DFT results

Task: estimate the mBJ result for KAgHgS2 (C2/m) (+3% biaxial strain in the (010) plane).
Answer: me* 0.41 m_0

Q: What does SevenNet-0 (machine-learned potential) give for Au1 Pd4 Tb1 (F-43m, no. 216) (remark: without LO-TO splitting)?
A: The top zone-centre optical mode is 275 cm⁻¹.

Task: estimate the HSE06+D3(BJ) result for γ-selenium dioxide (Pmc21, no. 26) (under +5.4% shear between [001] and [100]).
Answer: calculated VBM–CBM gap 5.08 eV

Task: estimate the GAM result for Bi1 Ge1 Li1 Te3 (P3m1, no. 156).
Answer: formation energy from the elements -0.24 eV per atom

Q: What does optB86b-vdW give for tantalum digermanide (P6222, no. 180)?
A: The DOS within ~0.2 eV of EF is 0.373 states/eV per atom.

Task: estimate the LDA result for UFe4Si4 (I4/m) (remark: not the ground state).
Answer: DOS within ~0.2 eV of EF 1.275 states/eV per atom, near-EF spin polarization 42.71 % and highest spin moment of any atom 1.412 Bohr magnetons

Task: estimate the PBEsol+D3 result for ordered Ga0.5Al0.5Se0.75S0.25 (P3m1, no. 156) (at 1 GPa).
Answer: calculated VBM–CBM gap 0.78 eV

Task: estimate the MACE-MPA-0 (machine-learned potential) result for Cd5 S5 Te1 Zn1 (P3m1, no. 156).
Answer: compression modulus 47 GPa

Task: estimate the TASK result for Be1 Se1 Te1 Zn1 (Pmm2, no. 25) (under biaxial strain of -3% in the (010) plane, other dimensions fixed).
Answer: calculated VBM–CBM gap 2.38 eV

Q: What does PBEsol give for TaIr3 (I4/mmm)?
A: The DOS within ~0.2 eV of EF is 0.547 states/eV per atom, the VRH shear modulus G is 213.1 GPa, the E_Hill is 531.8 GPa, the energy difference ΔE with respect to the Pm-3m phase is 73.96 meV per atom, the Voigt-Reuss-Hill Poisson ratio ν_VRH is 0.248 and the speed of sound (longitudinal, polycrystalline) is 5.449 km/s.

Task: estimate the rev-vdW-DF2 result for rhombohedral molybdenum disulfide (under +3% shear between [1-100] and [0001]).
Answer: directionally averaged hole effective mass (harmonic mean) 0.749 m_0, E_strain 1.004 meV per atom and shear stress σs 0.631 GPa
As measured, unstrained MoS2 (2H, P63/mmc) has a hole mass of 0.8 m_e (in the basal plane, 20 K, ARPES).

Task: estimate the PBEsol result for Br6 Ga1 Rb1 (P1, no. 1).
Answer: formation energy from the elements -1.06 eV per atom